{"formula": "trigonal Pt3NiAl5(11-20) surface", "sg": "P3m1", "case": "thickness t = 4.1 Å", "xc": "r2SCAN", "specific surface energy [J/m2]": 1.47}
{"formula": "SrMg2P2", "sg": "P-3m1", "case": "(11-20) surface, 8.6 Å film", "xc": "HSE06", "specific surface energy [J/m2]": 0.92}
{"formula": "trigonal ordered AlAs0.25Sb0.75(11-20) surface", "sg": "P3m1", "case": "thickness t = 6.4 Å", "xc": "PBEsol", "electron affinity χ [eV]": 4.57}
{"formula": "tetragonal NiCu2Si(100) surface", "sg": "I-4m2", "case": "thickness t = 3.6 Å", "xc": "PBEsol", "remark": "doubtful", "DOS within ~0.2 eV of E_F [states/eV per atom]": 0.440}
{"formula": "cubic Mg2Pt6B", "sg": "Fm-3m", "case": "neutral vacancy on the B sublattice, 36-atom supercell, referenced to the pure elements", "xc": "AM05", "remark": "doubtful: it includes the strain energy of another functional's geometry", "defect formation enthalpy ΔH_f [eV]": 2.08}
{"formula": "orthorhombic Pb2CdSnS4", "sg": "Pmm2", "case": "neutral Sn-on-Cd antisite, 32-atom supercell, referenced to the pure elements", "xc": "MS-PBEl", "remark": "doubtful: it includes the strain energy of another functional's geometry", "defect formation enthalpy ΔH_f [eV]": 0.32}
{"formula": "tetragonal FeIr2Pt(100) surface", "sg": "I-4m2", "case": "thickness t = 3.8 Å", "xc": "HISS", "magnetic moment per atom [Bohr magnetons per atom]": 1.18}
{"formula": "monoclinic BaSe2O5", "sg": "C2/c", "case": "neutral Cu at an interstitial site, calculated in a cell of 32 atoms", "xc": "r2SCAN+D4", "total magnetic moment per cell [Bohr magnetons]": 1, "largest atomic spin magnetic moment [Bohr magnetons]": 0.176}
{"formula": "rhombohedral ordered AlP0.5Sb0.5(11-20) surface", "sg": "R3m", "case": "thickness t = 4.1 Å", "xc": "r2SCAN+D3(BJ)-ATM+SOC", "remark": "doubtful: it includes the strain energy of another functional's geometry", "specific surface energy [J/m2]": 0.64}
{"formula": "SnGeSi2O8", "sg": "P1", "xc": "r2SCAN", "ΔE_mix vs. Pc GeSiO4 and Pc SnSiO4 [meV/atom]": -1.717}
{"formula": "orthorhombic SrCaPd2O6", "sg": "Amm2", "xc": "r2SCAN", "orientationally averaged effective hole mass (harmonic average) [m_e]": 2.223, "Hill-averaged shear modulus G_H [GPa]": 77.92, "aggregate Young's modulus Y (VRH) [GPa]": 200.3, "ΔE_mix vs. Cmcm CaPdO3 and Cmcm SrPdO3 [meV/atom]": 6.828, "Voigt-Reuss-Hill Poisson ratio ν_VRH": 0.285, "polycrystalline longitudinal elastic wave velocity v_l [km s⁻¹]": 6.500}
{"formula": "TiAu2Zn2", "sg": "Cmcm", "case": "(001) surface, 8.6 Å film", "xc": "BEEF-vdW", "specific surface energy [J/m2]": 1.12}
{"formula": "trigonal Ga4NP2As(11-20) surface", "sg": "P3m1", "case": "thickness t = 9.3 Å", "xc": "HSE06", "remark": "doubtful: the cells may differ in a second way, such as a distortion that only some of them made, so their differences needn't come from the stated change", "electron affinity χ [eV]": 3.58}
{"formula": "cubic AgBC4N4", "sg": "P-43m", "case": "As at the N position, substituted fraction x = 1/16", "xc": "HSE06", "calculated max. energy gap near E_F [eV]": 4.889, "calculated occupied-unoccupied gap [eV]": 4.889}
{"formula": "orthorhombic TiS3", "sg": "Cmcm", "case": "two-dimensional crystal, 2-layer slab", "xc": "LDA", "remark": "doubtful: the gap is so narrow that the bands may be crossed or inverted", "calculated E_g (direct) [eV]": 0.101, "observed": "bulk TiS3 (P21/m): band gap = 1.0 eV"}
{"formula": "tetragonal AlHfNbO6(100) surface", "sg": "P4_2nm", "case": "thickness t = 9.3 Å", "xc": "PBEsol", "ionization potential (IP) [eV]": 7.64}
{"formula": "Cs3RbCd2Pb2", "sg": "Pm", "case": "In substituting for Pb (site 2 of 2), 1 in 8", "xc": "HISS", "remark": "doubtful", "calculated max. energy gap near E_F [eV]": 0.446, "calculated occupied-unoccupied gap [eV]": 0.446}
{"formula": "monoclinic ordered ZnSe0.5Te0.5", "sg": "Cm", "xc": "HSE06", "V/N [A^3/atom]": 26.0}
{"formula": "orthorhombic Zn2ZrGe2(001) surface", "sg": "Cmcm", "case": "thickness t = 3.8 Å", "xc": "r2SCAN", "specific surface energy [J/m2]": 1.17}
{"formula": "trigonal Zn6SSe2Te3", "sg": "P3m1", "xc": "HSE06", "calculated max. energy gap near E_F [eV]": 1.417, "calculated occupied-unoccupied gap [eV]": 1.417}
{"formula": "monoclinic ordered AlP0.8As0.2(010) surface", "sg": "Cm", "case": "thickness t = 3.9 Å", "xc": "HSE06", "specific surface energy [J/m2]": 0.75}
{"formula": "monoclinic La3Au8In3", "sg": "C2/m", "case": "neutral vacancy on the Au sublattice (6-fold site), calculated in a cell of 28 atoms", "xc": "r2SCAN", "DOS within ~0.4 eV of E_F [states/eV per atom]": 0.528}
{"formula": "orthorhombic Sr2GeO4(010) surface", "sg": "Fddd", "case": "thickness t = 13.0 Å", "xc": "MACE-MPA-0 (machine-learned potential)", "specific surface energy [J/m2]": 0.98}
{"formula": "tetragonal ordered Cd0.5Zn0.5S(100) surface", "sg": "P-4m2", "case": "thickness t = 17.7 Å", "xc": "HSE06", "electron affinity χ [eV]": 3.91}
{"formula": "orthorhombic Sr2Y2Cu2SeSTe4", "sg": "Amm2", "xc": "HSE06", "remark": "doubtful: it includes the strain energy of another functional's geometry", "ΔE_mix vs. Cmcm SrYCuSeTe2 and Cmcm SrYCuSTe2 [meV/atom]": 0.298}
{"formula": "Sc4RhNi2", "sg": "R-3m", "xc": "PBEsol", "DOS within ~0.2 eV of E_F [states/eV per atom]": 0.609, "Hill-averaged shear modulus G_H [GPa]": 44.36, "aggregate Young's modulus Y (VRH) [GPa]": 115.9, "elastic constant C11 [GPa]": 159.6, "elastic constant C12 [GPa]": 72.33, "elastic constant C13 [GPa]": 74.65}
{"formula": "tetragonal Cu4MnTe4", "sg": "I-42m", "case": "Re at the Mn position, substituted fraction x = 1/4", "xc": "r2SCAN+rVV10", "DOS within ~0.4 eV of E_F [states/eV per atom]": 0.376, "spin polarization P close to the Fermi level [%]": 35.79, "total magnetic moment per cell [Bohr magnetons]": 12.35, "largest atomic spin magnetic moment [Bohr magnetons]": 4.176}
{"formula": "Au4CuInSn6", "sg": "P1", "xc": "optB88-vdW", "DOS within ~0.4 eV of E_F [states/eV per atom]": 0.398}
{"formula": "hexagonal Zr3In(0001) surface", "sg": "P6_3/mmc", "case": "thickness t = 10.3 Å", "xc": "MACE-MPA-0 (machine-learned potential)", "specific surface energy [J/m2]": 1.37}
{"formula": "tetragonal TiNbSe", "sg": "P4/nmm", "case": "two-dimensional crystal, 2-layer slab", "xc": "MS-B86bl", "work function [eV]": 4.14}
{"formula": "orthorhombic NiHfAs2(001) surface", "sg": "Pnma", "case": "thickness t = 6.5 Å", "xc": "r2SCAN+rVV10", "DOS within ~0.2 eV of E_F [states/eV per atom]": 0.554}
{"formula": "RbFeS2O8", "sg": "P-3", "case": "neutral O vacancy (4-fold site), 36-atom cell, from the pure elements", "xc": "PBEsol", "remark": "not the ground state", "defect formation enthalpy ΔH_f [eV]": 2.60}